Computed values

Compound; Space group; System; Functional; Remark; Result; experimental value
Sr6SiGeO2; Pmma; +2.4% biaxial strain in the (001) plane; r2SCAN meta-GGA; -; calculated min. direct gap 0.495 eV; -
Ag3Cu5O4; C2, #5; -; HSE06 hybrid DFT; -; calculated min. direct gap 1.655 eV; -
zirconium germanate; Cmmm, #65; -; DFT (PBE); -; calculated min. direct gap 1.508 eV; -
SrLuCuS3; Cmcm; -; HSEsol; -; calculated min. direct gap 2.478 eV; -
Ta2PVO10; Pm; -; DFT-LDA; doubtful: the gap is so narrow that the bands may be crossed or inverted; calculated min. direct gap 0.609 eV; -
chalcopyrite AgInS2; I-42d; -2% biaxial strain in the (110) plane; HSE06@PBE; -; calculated min. direct gap 1.437 eV; unstrained AgInS2 (I-42d): band gap 1.87 eV (300 K)
Ru2GaP; P2_1, #4; -2% uniaxial strain along [001]; r2SCANh; doubtful: the step to a band edge, which was taken from another method's bands, may not hold here; calculated min. direct gap 0.607 eV; -
Bi2GaTlO6; P-6m2, #187; -; PBE0@PBE; -; calculated min. direct gap 3.660 eV; -
ordered Mg0.2Zn0.8O; Cm, #8; -; HSE06@PBE; -; calculated min. direct gap 2.901 eV; Mg0.2Zn0.8O (alloy, Fm-3m): smallest direct gap 4.73 eV (film, abstract says band gap)
Y2InGaO6; P-6m2, #187; on the lattice of Sc2InGaO6; DFT (PBEsol); -; calculated min. direct gap 3.077 eV; -
Sn2Ge3Te5; Cm; +1.6% biaxial strain in the (001) plane; TASK; -; calculated min. direct gap 0.636 eV; -
In3AlP2As2; Pmm2, #25; +3% biaxial strain in the (001) plane; HSE06@PBE; -; calculated min. direct gap 0.866 eV; -
InB3P4; P-43m, #215; +2.4% uniaxial strain along [111]; PBEsol0; -; calculated min. direct gap 1.211 eV; -
Al6P5As; P3m1, #156; +2% biaxial strain in the (0001) plane; HSE06@PBE; -; calculated min. direct gap 2.904 eV; -
Y2ReO5; P4/n, #85; -; r2SCAN+D3(BJ); -; calculated min. direct gap 1.179 eV; -
BaSrMn2O5; Pmc21; spins alternating (010) planes; HSE06 hybrid DFT; -; "calculated min. direct gap 2.349 eV; maximum site-projected spin moment 3.631 Bohr magnetons"; -
rock salt calcium telluride; Fm-3m, #225; +2% uniaxial strain along [001], other dimensions held; WC; -; calculated min. direct gap 2.496 eV; -
boron nitride; P-6m2, #187; -; r2SCAN meta-GGA; -; calculated min. direct gap 5.093 eV; BN (hexagonal (layered), P63/mmc): smallest direct gap 6.42 eV (film, 300 K, photocurrent excitation spectroscopy)
cubic SrTiO3; Pm-3m; -; DFT-LDA; -; calculated min. direct gap 2.091 eV; smallest direct gap 3.74 eV (photoelectrolysis quantum efficiency)
ordered Sn0.5Si0.5O2; Cmmm, #65; -; r2SCAN meta-GGA; -; calculated min. direct gap 3.022 eV; -
trigonal Te; P3121; -; r2SCAN+D3(BJ); -; calculated min. direct gap 0.308 eV; band gap 0.33 eV (hexagonal)
ScGa2AlN4; P-42m, #111; -; LAK; -; calculated min. direct gap 3.782 eV; -
SrPbZr2O6; Pmm2; -0.8% biaxial strain in the (010) plane; HSE06 hybrid DFT; -; calculated min. direct gap 4.876 eV; -
orthorhombic ZnSiN2; Pna21; -; PBE+D3(BJ); -; calculated min. direct gap 3.666 eV; -
Ga2Te5; I4/m; -; RPBE; -; calculated min. direct gap 1.296 eV; Ga2Te5 (I4/m): smallest direct gap 1.36 eV (film, optical absorption corrected for scattering)
ordered Sn0.125Si0.875; Pm, #6; -; HSE03; -; calculated min. direct gap 0.487 eV; -
Sc5AlIn2N8; P2, #3; -2.25% biaxial strain in the (001) plane; HSE06 hybrid DFT; -; calculated min. direct gap 2.457 eV; -
NaCl-type thallium iodide; -; -; HSE06 hybrid DFT; -; calculated min. direct gap 2.650 eV; TlI (Cmcm): band gap 2.8 eV
In4AlN2As3; C2, #5; -; HSE06+D3(BJ); -; calculated min. direct gap 0.298 eV; -
macedonite (lead titanate); -; +1% biaxial strain in the (110) plane; GW (G0W0@PBE); -; calculated min. direct gap 4.016 eV; -
ordered Si0.5Ge0.5; R-3m, #166; +0.5% uniaxial strain along [0001]; HSE06@PBE; -; calculated min. direct gap 1.625 eV; -
Cs2CdSnCl6; P4/mmm, #123; on the lattice of Cs2PbSnCl6; HSE06@PBE; -; calculated min. direct gap 2.397 eV; -